Computed values

- Zn$_{6}$RhLi$_{12}$ (space group R-3): time-dependent r2SCAN main EELS peak energy (TDDFT) 10.9 eV
- baddeleyite-type HfO$_{2}$, gap: HSE06, wavelength: 589, thickness: 500: r2SCAN with independent particles and HSE06's gap, at long wavelengths static refractive index in the independent-particle approximation 2.06, independent-particle birefringence Δn in the long-wavelength limit 0.070 [measured: HfO2 (monoclinic, P21/c): refractive index = 1.88 (film, at 630 nm, sputtered 120 min, 410 nm thick, spectrophotometry)]
- SrYSi4N7 (space group P63mc): G₀W₀@r2SCAN electron energy at the onset of rapid impact ionization from G0W0 9.17 eV, calculated G0W0 quasiparticle gap used in the ionisation rate calculation 4.80 eV, hole energy at the onset of rapid impact ionization from G₀W₀ 14.4 eV, one-shot GW lifetime of electrons 15 eV above the bottom of the conduction band 1.13 fs
- double perovskite WNiCa$_{2}$O$_{6}$: HSE06, on the structure from r2SCAN+U, of the electrons alone, at long wavelengths n$_{HSE06}$ 2.097, HSE06-calculated refractive-index anisotropy Δn 0.022
- LaLiF$_{4}$ (space group I4$_{1}$/a): r²SCAN modulus of rigidity 26 GPa, elastic modulus 69 GPa
- InY$_{3}$Te$_{2}$ (space group Immm): Boltzmann equation in the hybrid HSE06 wave-like tunneling fraction of κ$_{L}$ at 300 K from the Boltzmann transport equation with HSE06 2.01 %, mean ratio of phonon linewidth to phonon frequency at 300 K from the Boltzmann equation with HSE06 force constants 0.77 %
- Sn$_{2}$InAgBa (space group I4mm): r²SCAN mass density 6.91 g/cc, decomposition energy (negative if stable) 7 meV/atom, cohesive energy (E$_{coh}$) 3.21 eV/atom, DOS at E$_{F}$ 0.37 per eV per atom
- NiAlO3 (space group P-1), double counting: following, bands: r2scan, kelvin: 600, wavelength: 633: r2SCAN+DMFT at 600 K with a U on the anions, paramagnetic, at long wavelengths static electronic refractive index (DFT+DMFT) 2.28
- MnTiAs$_{2}$ (space group P-3m1): r²SCAN cell volume per atom 17.4 Å3/atom
- RuAs3O7 (space group C2221): time-dependent r2SCAN main EELS peak energy (TDDFT) 24.0 eV
- Bi$_{2}$OS$_{2}$ (space group C2/m): r2SCAN+rVV10 heat of formation -0.73 eV/atom
- perovskite ScSmO$_{3}$: r²SCAN (remark: without LO-TO splitting) highest optical phonon frequency at Γ 668 1/cm [measured: highest zone-centre phonon = 665 cm⁻¹ (295 K, polarized Raman)]
- SnNi$_{4}$Sc (space group F-43m): r²SCAN heat of formation -0.38 eV/atom
- (0001)-oriented Ag$_{3}$O surface (space group P-31m): r²SCAN surface energy σ 0.95 J m⁻²
- SnGeO$_{3}$ (space group R-3): derived from AMSET without the carriers' screening of phonons (r2SCAN's bands fitted to HSE06's, with spin-orbit coupling), and from the phonons' Boltzmann equation (r2SCAN+rVV10) dimensionless figure of merit at 900 K, optimized over hole concentration, with the phonon thermal conductivity scaled from 300 K 0.0351
- CdSnAsP (space group I212121), gap: HSE06, wavelength: 589, thickness: 500: r2SCAN with spin-orbit coupling, by independent particles and with the shift to HSE06's gap, at long wavelengths static refractive index (independent-particle approximation with spin-orbit coupling) 3.39, static-limit birefringence Δn(0) at the independent-particle level (SOC included) 0.065
- BaIBr (space group Pnma): a model fitted to full electron-phonon transport (PBEsol, on bands fitted to HSE06's, with spin-orbit coupling) p-type PF_max (averaged over directions, model fitted to full electron-phonon matrix elements) 1.7 μW/(cm K²), maximum n-type power factor (direction-averaged, from a model fitted to full matrix elements) 2.1 μW/(cm K²)
- CaGa2Te4 (space group Cccm): DD-r2SCANH with spin-orbit coupling calculated band gap 1.03 eV
- orthorhombic BaGe$_{2}$: HSE min[E$_{CB2}$(k) − E$_{CB1}$(k)] for k near the CBM (HSE06, up to 5 eV) 0.00 eV
- (11-2)-oriented ScBiSr$_{2}$O$_{6}$ surface (space group P2$_{1}$/c): r²SCAN surface energy σ 1.23 J m⁻²
- Cd$_{3}$Li$_{8}$ (space group R-3m): r²SCAN relative spread of the superconducting gap over the Fermi surface (r2SCAN, with any SOC correction) 30 %, London magnetic penetration depth of the defect-free crystal (r2SCAN plus any SOC correction) 42 nm, clean-limit coherence length (r2SCAN, with any SOC correction) 400 nm, λ⟨ω²⟩ (r2SCAN, with any SOC correction) 241 meV², ω$_{log}$ (r2SCAN, with any SOC correction) 9.6 meV
- CuBeGaSe3 (space group Cm): strained cells' levels (r2SCAN, without spin-orbit coupling) conduction-band deformation potential 6.0 eV
- Bi$_{2}$PbTe$_{4}$ (space group R-3m), temperature: 300: Boltzmann equation in the hybrid HSE06+D3 HSE06-BTE ⟨κ$_{l}$⟩ at 300 K 1.87 W m⁻¹ K⁻¹, lowest principal lattice thermal conductivity (LTC) at 300 K from an HSE06 phonon BTE calculation 1.44 W m⁻¹ K⁻¹, highest-to-lowest directional ratio of lattice thermal conductivity κ$_{l}$ at 300 K obtained by solving the BTE with HSE06 1.45, mean ratio of phonon linewidth to phonon frequency at 300 K from the Boltzmann equation with HSE06 force constants 1.70 %, wave-like tunneling fraction of κ$_{L}$ at 300 K from the Boltzmann transport equation with HSE06 7.00 %
- BiLi$_{5}$S$_{4}$ (space group Immm): r2SCAN+D4 K$_{0}$ 41 GPa
- ZnMg$_{2}$O$_{3}$ (space group P-3m1): r²SCAN κ$_{ph}$,a (300 K, r2SCAN BTE) 14.34 W m⁻¹ K⁻¹, κ$_{L}$ along b at 300 K (r2SCAN, phonon BTE) 14.34 W m⁻¹ K⁻¹, lattice thermal conductivity along [001] at 300 K obtained by solving the BTE with r2SCAN force constants 9.06 W m⁻¹ K⁻¹, κ-weighted median phonon MFP (r2SCAN, BTE, 300 K) 13.1 nm, direction-averaged phonon thermal conductivity of the isotopically pure crystal at 300 K from the Boltzmann transport equation with r2SCAN 13.05 W m⁻¹ K⁻¹, proportion of heat-carrying phonon scattering due to four-phonon interactions in an r2SCAN BTE calculation at 300 K 8.9 %
- Bi$_{2}$Mn$_{2}$Ba$_{2}$O (space group P6$_{3}$/mmc): r²SCAN mass density 6.72 g/cc, decomposition energy (negative if stable) -40 meV/atom, cohesive energy (E$_{coh}$) 3.82 eV/atom
- Pd$_{2}$La$_{2}$O$_{5}$ (space group P4$_{2}$/m): r²SCAN cell volume per atom 14.1 Å3/atom [measured: volume = 14.05 Å³/atom (diffraction)]
- Cs2CdSnO4 (space group I-4): r²SCAN magnetization M 0.00 μ_B/atom
- CuZr$_{4}$P (space group P4/mcc): r²SCAN K$_{0}$ 127 GPa
- Hg$_{2}$Yb (space group P6/mmm): OFR2 cell volume per atom 23.6 Å3/atom [measured: Hg2Yb (P-3m1): volume = 24.45 Å³/atom (diffraction)]
- Al$_{2}$Na$_{2}$Te$_{3}$S (space group C2): HSE highest Γ-point phonon frequency without LO–TO splitting (HSE06) 417 1/cm, maximum IR mode intensity calculated with HSE06 720 km/mol per formula unit, volume-normalized sum of all IR mode intensities calculated with HSE06 10.34 km/mol per Å³, HSE06 intensity of the strongest IR band as a share of the total IR intensity 28 %, HSE06 frequency of the most intense IR mode 417 1/cm
- GaMnYO$_{5}$ (space group Pbam): r²SCAN cell volume per atom 10.9 Å3/atom